{"formula": "zirconium nitride", "sg": "P63/mmc", "case": "+1.5% strain applied along the [11-20] axis", "xc": "DFT-LDA", "density of states within about 0.2 eV of the Fermi level [states/eV per atom]": 0.254, "energy relative to the unstrained cell [meV/atom]": 3.425, "uniaxial stress, positive in tension [GPa]": 6.538}
{"formula": "GeMoPd", "sg": "P4/nmm", "xc": "WC", "density of states within about 0.2 eV of the Fermi level [states/eV per atom]": 0.638}
{"formula": "ordered Ta0.4Nb0.6C", "sg": "Immm", "case": "+0.75% strain applied along the [100] axis", "xc": "DFT (PBEsol)", "density of states within about 0.2 eV of the Fermi level [states/eV per atom]": 0.340, "energy relative to the unstrained cell [meV/atom]": 0.972, "uniaxial stress, positive in tension [GPa]": 3.917}
{"formula": "Ir5La", "sg": "P6/mmm", "xc": "PW91", "density of states within about 0.2 eV of the Fermi level [states/eV per atom]": 1.317}
{"formula": "tetragonal tungsten disilicide", "case": "(001)-plane biaxial strain: -3.6%", "xc": "r2SCAN meta-GGA", "density of states within about 0.2 eV of the Fermi level [states/eV per atom]": 0.080, "energy relative to the unstrained cell [meV/atom]": 64.12, "mean in-plane stress, positive in tension [GPa]": -22.65}
{"formula": "HfN2Nb", "sg": "P4/mmm", "xc": "WC", "density of states within about 0.2 eV of the Fermi level [states/eV per atom]": 0.435, "mean Fermi velocity [10⁵ m/s]": 8.322}
{"formula": "Au3Ag3Sn2", "sg": "Pmm2", "case": "+1.6% uniaxial strain along [010], other dimensions held", "xc": "DFT (PBEsol)", "remark": "doubtful", "density of states within about 0.2 eV of the Fermi level [states/eV per atom]": 0.306}
{"formula": "CoGe2Ni3Si2", "sg": "Pm", "xc": "DFT (PBE)", "density of states within about 0.2 eV of the Fermi level [states/eV per atom]": 0.281}
{"formula": "ordered Hf0.2Ti0.8N", "sg": "R-3m", "xc": "DFT (PBE)", "density of states within about 0.2 eV of the Fermi level [states/eV per atom]": 0.417, "shear modulus (Hill average) [GPa]": 177.7, "Young's modulus (Hill average) [GPa]": 436.3, "elastic constant C11 [GPa]": 491.4, "elastic constant C12 [GPa]": 134.0, "elastic constant C13 [GPa]": 169.9, "expt.": "Hf0.2Ti0.8N (alloy, Fm-3m): Young's modulus = 447 GPa (film, Berkovich nanoindentation)"}
{"formula": "ordered W0.5Mo0.5N", "sg": "P-3m1", "case": "(0001)-plane biaxial strain: +1%", "xc": "DFT (PBE)", "density of states within about 0.2 eV of the Fermi level [states/eV per atom]": 0.448, "mean Fermi velocity [10⁵ m/s]": 7.135, "energy relative to the unstrained cell [meV/atom]": 3.637, "mean in-plane stress, positive in tension [GPa]": 6.272}
{"formula": "Ag2Si2Sr", "sg": "I4/mmm", "xc": "RPBE", "density of states within about 0.2 eV of the Fermi level [states/eV per atom]": 0.290}
{"formula": "Li2Ce", "sg": "Fd-3m", "xc": "DFT (PBEsol)", "density of states within about 0.2 eV of the Fermi level [states/eV per atom]": 2.567, "spin polarisation near the Fermi level [%]": 65.55, "largest spin moment on one atom [μB]": 1.227}